When AgSbSeTe [P3m1] is calculated with MACE-MPA-0 (machine-learned potential), the volume per atom is 27.1 Å³ per atom.
We ran GGA-PBEsol on BaPd2PSb [P4mm] and found that its volume per atom is 22.6 Å³ per atom.
When Ni2Al5 [C2/m] is calculated with PET-OMat-S (machine-learned potential), the volume per atom is 14.0 Å³ per atom.
We ran PET-OMAD-S+D3(BJ) (machine-learned potential) on Sn4SSe7 [Pm] and found that its volume per atom is 23.1 Å³ per atom.
We ran MACE-MPA-0 (machine-learned potential) on monoclinic sodium azide (remark: doubtful) and found that its volume per atom is 16.0 Å³ per atom.
We ran GGA-PBEsol on MnWSi2 [Amm2] and found that its volume per atom is 13.0 Å³ per atom.
When LaScAl2O6 [Imm2] is calculated with PET-OMat-S (machine-learned potential), the volume per atom is 10.5 Å³ per atom.
When IrPtGe2 [Pmn21] is calculated with LDA, the volume per atom is 15.4 Å³ per atom.
When In2GeSiO7 [Cm] is calculated with GGA-PBE, the volume per atom is 12.9 Å³ per atom.
We ran PET-MAD-S 1.6 (machine-learned potential) on ordered Cs0.5Rb0.5F [P4/mmm] and found that its volume per atom is 24.9 Å³ per atom.
We ran SevenNet-l3i5 (machine-learned potential) on PdTeSe [P3m1] and found that its volume per atom is 22.8 Å³ per atom.
We ran GGA-PBEsol on Al3SbAs2 [P3m1] (remark: doubtful) and found that its volume per atom is 24.9 Å³ per atom.
We ran GGA-PBE on Zr5Be [R32] and found that its volume per atom is 21.1 Å³ per atom.
When Mg4SSeTe2 [Pm] is calculated with PET-OMat-S (machine-learned potential), the volume per atom is 29.4 Å³ per atom.
When ordered In0.5Ga0.5N [Pmc21] is calculated with SevenNet-0 (machine-learned potential), the volume per atom is 13.8 Å³ per atom.
Experiment gives Si3N4 (P63/m) a volume of 10.40 Å³/atom (295 K, diffraction). When beta-trisilicon tetranitride is calculated with GGA-PBE, the volume per atom is 10.6 Å³ per atom.
We ran rigid-ion Morse (force field) on Ba2ZrTiO6 [Fm-3m] and found that its volume per atom is 13.7 Å³ per atom.
When MgCd2ZnSO3 [Pm] is calculated with GGA-PBE, the volume per atom is 17.1 Å³ per atom.
Measurements on CaCd2As2 (P-3m1) find a volume of 23.99 Å³/atom (diffraction). When CaCd2As2 [P-3m1] is calculated with PET-MAD-S 1.6+D3(BJ) (machine-learned potential), the volume per atom is 23.6 Å³ per atom.
We ran PBE+D3(BJ) on LaYGeI2 [R3m] and found that its volume per atom is 34.0 Å³ per atom.
When Nb6BiSb [Pm-3] is calculated with GGA-PBEsol, the volume per atom is 18.3 Å³ per atom.
When Sn2CGe [R3m] is calculated with LDA, the volume per atom is 21.1 Å³ per atom.
We ran r²SCAN on Si2GeO6 [C2] and found that its volume per atom is 12.9 Å³ per atom.
When SnSi2O6 [C2] is calculated with SevenNet-l3i5 (machine-learned potential), the volume per atom is 14.8 Å³ per atom.
We ran GGA-PBEsol on TiVO4 [P-421m] and found that its volume per atom is 10.0 Å³ per atom.
When WTe2MoO12 [P4/mmm] is calculated with GGA-PBEsol, the volume per atom is 13.6 Å³ per atom.
When TiNi2AuZn2 [P4mm] is calculated with PET-OMat-S (machine-learned potential), the volume per atom is 13.8 Å³ per atom.
We ran GGA-PBE on ordered W0.5Mo0.5 [Cmmm] and found that its volume per atom is 16.0 Å³ per atom.
We ran SevenNet-0 (machine-learned potential) on SnGeSi6O16 [C2] and found that its volume per atom is 16.0 Å³ per atom.
We ran MACE-MPA-0 (machine-learned potential) on As2CrO6 [P-31m] and found that its volume per atom is 11.0 Å³ per atom.
When Hf2ZrSTeSe4 [Cm] is calculated with rev-vdW-DF2, the volume per atom is 25.6 Å³ per atom.
We ran GGA-PBE on Al3In3P5As [P1] and found that its volume per atom is 23.9 Å³ per atom.